First-principles data

## samarium manganite [Pnma]
r2SCAN results
atomic volume: 11.7 A^3/atom
expt.: volume 11.66 Å³/atom (296 K, diffraction)

## ZrTi$_3$In$_2$N$_2$ (zirconium titanium indium nitride) [P3m1]
r2SCAN results
formation enthalpy: -1.19 eV/atom

## A15 trivanadium silicide (210) surface [Pm$\bar{3}$n]
RPBE results
remark: on (210), next to V
RPBE energy barrier for N$_2$ dissociation from the molecularly adsorbed state: 0.41 eV
E$_{ads}$(dissociated N$_2$, adjacent fragments, RPBE): -4.20 eV

## Zr$_8$C$_4$O$_3$ [C2/m]
r2SCAN results
compression modulus: 201 GPa